Crystal; Symmetry; Case; Theory; Remark; Largest atomic spin magnetic moment [μB]; experiment
rhombohedral GaIn3PAs3; R3m, rhombohedral; As_Ga (q = 0), 32-atom supercell; LDA; -; 0.000; -
cubic SnRuBa2O6; Fm-3m, cubic; -; r²SCAN; -; 1.215; -
Ti2TaNbO8; Immm; -; GGA-PBE; -; 0.301; -
Ga2NiS4; -; two-dimensional structure; r²SCAN; -; 1.395; -
trigonal CoCl2; P-3m1, trigonal; two-dimensional structure, 1-layer; LDA; -; 2.404; -
hexagonal VTl2CS(11-20) slab; P-6m2, hexagonal; 3.5 Å thick; r²SCAN; -; 0.990; -
rock salt CeTe; -; -; HSEsol; -; 0.979; ordered moment 0.3 μB (for Ce)
rhombohedral VAl3O6; R-3, rhombohedral; -; GGA-PBEsol; -; 1.784; -
monoclinic FeMnB8; P2/m, monoclinic; -; r²SCAN; -; 0.673; -
tetragonal NiMnO2(110) slab; P4/mmm, tetragonal; 8.7 Å thick; GGA-PBE; not the ground state; 4.259; -
NiBr2; R-3m; sheet, 1 layer; LDA; -; 1.347; -
triclinic In2Al13GeP12As4; P1, triclinic; -; RPBE; doubtful; 0.010; -
tetragonal Sn7AlTe8; I4/mmm, tetragonal; dopants on mutually distant sites; GGA-PBE; -; 0.000; -
FeCo2; P-6m2; (11-20) surface, 7.3 Å film; GGA-PBEsol; -; 2.893; -
monoclinic MoMnO4; P2/c, monoclinic; -; r²SCAN+rVV10; "not the ground state; doubtful: the moment doesn't fit the electron count, so bands are partly filled on this k-mesh"; 2.528; -
rhombohedral FeF3; -; +1.5% biaxial strain in the (0001) plane; LDA; -; 3.939; unstrained FeF3 (rhombohedral, R-3c): ordered moment 4.45 μB (for Fe, neutron diffraction)
hexagonal Gd2O3; -; -; HSE06+D3(BJ); -; 6.843; -
tetragonal SnCoCu2S4; I-42m, tetragonal; -; WC; -; 2.065; -
tapiolite Ta2FeO6(100) slab; -; 9.6 Å thick; r²SCAN; -; 3.646; -
tetragonal GaNi6Si; P4/mmm, tetragonal; -; GGA-PBEsol; -; 0.141; -
rhombohedral CoFeTi2O6; R3, rhombohedral; -; GGA-PBE; -; 3.682; -
MnSiSb2; P3m1; (11-20) surface, 5.9 Å film; vdW-DF2; -; 2.772; -
CuZn2As2O8; P-1; (001) surface, 12.6 Å film; r²SCAN+D3(BJ); -; 0.682; -
rhombohedral Cs2Rb2PCl; R-3m, rhombohedral; Se_Cl, 1 out of 4; GGA-PBE; -; 0.089; -
rhombohedral FeBiO3; -; -; r²SCAN; -; 3.968; ordered moment 4.11 μB (rhombohedrally distorted perovskite, single crystal, for Fe)
MgCoO2; Pmn21; (100) surface, 4.9 Å film; GGA-PBE; not the ground state; 2.353; -
BP; -; S_P in a sheet, 1 out of 16; HSEsol; -; 0.090; -
monoclinic Ge3SiO8; P2/m, monoclinic; N_O (site 3 of 4), 6.25% N substitution; GGA-PBE; doubtful; 0.573; -
CdI2-type MnI2; -; two-dimensional structure, 3-layer; r²SCAN; not the ground state; 4.376; -
rhombohedral Mn2NH; R-3m, rhombohedral; -; HSEsol; -; 2.886; -
rhombohedral CrNaS2; R-3m, rhombohedral; -3% biaxial strain in the (0001) plane; PBE+U; -; 3.167; unstrained CrNaS2 (R-3m): ordered moment 2.48 μB (for Cr, powder neutron diffraction)
cubic CoCs3F6(110) slab; Fm-3m, cubic; 6.8 Å thick; r²SCAN; not the ground state; 3.067; -